Computed values

When wurtzite MgO (space group P63mc) (+2.4% uniaxial strain along [0001], other dimensions held) is calculated with DFT-r2SCAN (remark: without LO-TO splitting), the highest Γ-point phonon frequency is 533 cm-1. In experiments on unstrained MgO (rocksalt, Fm-3m), the highest zone-centre phonon is 401 cm⁻¹ (powder, IR absorption).

When MgPdZn2 (space group Fm-3m) is calculated with PW91, the average DOS within approximately ±0.2 eV of the Fermi level is 0.279 states/eV per atom and the mean Fermi velocity ⟨vF⟩ is 11.80 10⁵ m/s.

We ran MACE-MPA-0 (machine-learned potential) on Hf4AlN3 (space group P63/mmc) and found that its cell volume per atom is 13.6 Å³ per atom.

We ran PBE+D3 on ZnHgSeTe (space group Pmm2) (-1% isotropic strain within the (100) plane) and found that its strain energy per atom is 1.597 meV/atom and its ⟨σ∥⟩ (tension positive) is -0.759 GPa.

We ran DFT-PBE on Zr5Ge3 (space group P63/mcm) (+2% [0001] uniaxial strain) (remark: doubtful) and found that its strain energy per atom is 5.201 meV/atom.

When tetragonal BaTiO3 (with the lattice vectors of PbTiO3) is calculated with DFT-HSE06, the calculated direct band gap is 3.986 eV. Experimentally, unstrained BaTiO3 (P4mm) has a smallest direct gap of 3.05 eV (298 K, optical absorption).

We ran DFT-PBEsol on In2B5P7 (space group R3m) and found that its E_form is -0.12 eV per atom.

When Mo10Ge3Si3 (space group Fmm2) is calculated with DFT-PBE, the E_form is -0.25 eV per atom.